formula & symmetry & system & theory & V/N [Å^3/atom] & experiment \\
\hline
hexagonal ordered AlSe₀.₅S₀.₅ & P6̄m2, #187 & biaxially strained by +0.8% in the (0001) plane & PET-OMat-S+D3(BJ) (machine-learned potential) & 23.1 & - \\
Sr2TiSnO6 & I4/m & - & PBEsol & 12.5 & - \\
orthorhombic FeAlF₅ & Immm, #71 & - & PBEsol & 11.9 & volume 11.71 Å³/atom (diffraction) \\
tetragonal Pb₂ZrSnO₆ & I4/m, #87 & P = 8 GPa & PBEsol & 13.1 & - \\
tetragonal Pd₂Zn₃ & P4/mmm, #123 & - & PET-OMat-S (machine-learned potential) & 14.6 & - \\
tetragonal SnSF₂ & P4/mmm, #123 & - & PET-OMAD-S (machine-learned potential) & 20.9 & - \\
monoclinic ordered NiSi₀.₂₅Ge₀.₇₅ & Pm, #6 & biaxially strained by +1.6% in the (010) plane & CHGNet 0.3.0 (machine-learned potential) & 13.4 & - \\
rhombohedral HgZnSeTe & R3m, #160 & - & PET-MAD-S 1.6 (machine-learned potential) & 29.0 & - \\
trigonal Li₆Mg₅Al & P3m1, #156 & - & PBE & 20.0 & - \\
alpha-cesium tin tribromide & - & biaxially strained by +2.4% in the (001) plane & CHGNet 0.3.0 (machine-learned potential) & 42.7 & - \\
monoclinic Li₆S₂HI & C2, #5 & biaxially strained by -3% in the (001) plane & PBEsol & 17.6 & - \\
hexagonal NbW₃S₈ & P6̄m2, #187 & biaxially strained by -3% in the (0001) plane & LDA & 16.3 & - \\
LaMnZn2 & P4/mmm & - & PBEsol & 18.4 & - \\
monoclinic potassium fluorohafnate & C2/c, #15 & biaxially strained by -1% in the (001) plane & PET-OMAD-S (machine-learned potential) & 14.0 & - \\
Hf2Zr5N7 & C2/m & - & PET-OMat-S (machine-learned potential) & 12.0 & - \\
trigonal ordered Mg₀.₇₅Zn₀.₂₅O & P3m1, #156 & biaxially strained by +1.5% in the (112̄0) plane & PET-OMAD-S (machine-learned potential) & 12.1 & - \\
monoclinic YAl₃O₆ & Pm, #6 & - & PBE & 11.2 & - \\
monoclinic GeSi₂N₄ & Cc, #9 & -3% uniaxial deformation along [001] & PBEsol & 10.0 & - \\
monoclinic ordered AlP₀.₇₅Sb₀.₂₅ & Cm, #8 & - & WC & 22.7 & - \\
cubic nickel monosilicide & Fm3̄m, #225 & - & PBEsol & 12.8 & NiSi (Pnma): volume 12.15 Å³/atom (diffraction) \\
tetragonal BiRuO₃ & P4mm, #99 & P = 20 GPa & LDA & 11.2 & - \\
SnSSe & P63mc & -0.8% biaxial strain in the (0001) plane & LDA & 22.8 & - \\
GeSiO4 & P2/m & - & SevenNet-l3i5 (machine-learned potential) & 8.8 & - \\
In2Ga2AlN5 & C2221 & +0.5% uniaxial strain along [010] & CHGNet 0.3.0+D3(BJ) (machine-learned potential) & 12.8 & - \\